At the RPBE level, LuSbAs (space group C2, monoclinic) (uniaxially strained by -1.5% along [010]) shows a density of states within about 0.4 eV of the Fermi level of 0.252 states/eV per atom.
According to vdW-DF-C09, 6H-SiC (space group P63mc) (started as P63mc) (remark: doubtful: it includes the strain energy of another functional's geometry) has an energy relative to the R3m structure of -0.61 meV/atom.
According to LDA, Ta4Co7Ni (space group C2/m, monoclinic) (remark: doubtful: it includes the strain energy of another functional's geometry) has a formation energy of -0.3 eV per atom.
Measurements on LuTaO4 (P2/c) find a volume of 11.92 Å³/atom (diffraction). At the WC level, LuTaO4 (space group P-4m2, tetragonal) shows a volume of 11 Å³ per atom.